Calculated properties

When the (110) Ru$_{2}$Al$_{3}$ surface (I4/mmm) (4.3 Å slab) is calculated with optB88-vdW, the calculated bandgap energy is 0.00 eV. We ran HSE06 on a (010) thin film of Hf$_{2}$Co$_{2}$Zn (around 10 Å in thickness, indices relative to the ordered structure's axes, outermost Co exchanged for Ni) and found that its calculated bandgap energy is 0.00 eV. We ran HSE06 on Sr$_{2}$AgSbO$_{6}$ (I4/m) and found that its calculated bandgap energy is 2.23 eV. When Y$_{2}$Ir$_{6}$B (Fm$\bar{3}$m) is calculated with r²SCAN+rVV10, the calculated bandgap energy is 0.00 eV. We ran v2-sregTM on a (100) thin film of TlInSe (around 11 Å in thickness, indices relative to the ordered structure's axes, outermost Tl exchanged for Cs) and found that its calculated bandgap energy is 0.34 eV. Measurements on Cu2SiS3 (phase not stated) find a band gap of 2.56 eV. When Cu$_{2}$SiS$_{3}$ (Fdd2) is calculated with HSE12s, the calculated bandgap energy is 2.41 eV. When Nb$_{4}$MnFe$_{3}$ (Im$\bar{3}$m) is calculated with HSE06, the calculated bandgap energy is 0.00 eV. When the (100) MgHf$_{2}$Ni$_{2}$ surface (P4/mbm) (3.6 Å slab) is calculated with HSE06, the calculated bandgap energy is 0.00 eV. Experimentally, bulk YInO3 (P63cm) has a band gap of 3.8 eV (powder, diffuse reflectance edge). We ran HISS on the (001) YInO$_{3}$ surface (Pnma) (5.5 Å slab) and found that its calculated bandgap energy is 4.09 eV. We ran HSE12 on the (100) Zr$_{2}$PdAl$_{2}$ surface (P4/mbm) (12.9 Å slab) and found that its calculated bandgap energy is 0.00 eV. When VO (P4/nmm) is calculated with HSE06, the calculated bandgap energy is 0.00 eV. Experimentally, bulk V3AsN (filled Re3B type, Cmcm) has a band gap of 0 eV (a metal, no gap). When the (110) V$_{3}$AsN surface (Cmcm) (11.7 Å slab) is calculated with optB88-vdW, the calculated bandgap energy is 0.00 eV. We ran r²SCAN+SOC on TaNb$_{2}$W$_{8}$ (C2/m) and found that its calculated bandgap energy is 0.00 eV. We ran r2SCAN on the (101) CaRhSb$_{2}$ surface (P4/nmm) (7.9 Å slab) and found that its calculated bandgap energy is 0.00 eV. We ran HSE06 on the (100) Nb$_{7}$Mo surface (I4/mmm) (4.6 Å slab) and found that its calculated bandgap energy is 0.00 eV. We ran HSE03 on the (110) Zr$_{3}$ZnO surface (Cmcm) (12.9 Å slab) and found that its calculated bandgap energy is 0.00 eV. We ran HSE06 on SrPdSb (P-6m2) and found that its calculated bandgap energy is 0.00 eV. When Zr$_{4}$GeSi (P4/mcc) is calculated with HISS, the calculated bandgap energy is 0.00 eV. We ran r2SCAN on the (100) Zr$_{5}$MnSb$_{2}$ surface (I4/mcm) (11.0 Å slab) and found that its calculated bandgap energy is 0.00 eV. When SrIn$_{2}$S$_{4}$ (I422) is calculated with PBEsol, the calculated bandgap energy is 2.16 eV. We ran HSE06 on the (110) CaAgGa$_{4}$ surface (C2/m) (5.1 Å slab) and found that its calculated bandgap energy is 0.00 eV. When the (110) NbPt$_{2}$ surface (Immm) (11.4 Å slab) is calculated with r2SCAN, the calculated bandgap energy is 0.00 eV. When a (100) thin film of TlHF$_{2}$ (approximately 9 Å thick, indexed in the unit cell of the ordered structure) is calculated with sX-LDA, the calculated bandgap energy is 4.33 eV. When SrCdSbBr (C2/m) is calculated with r²SCAN0, the calculated bandgap energy is 1.90 eV.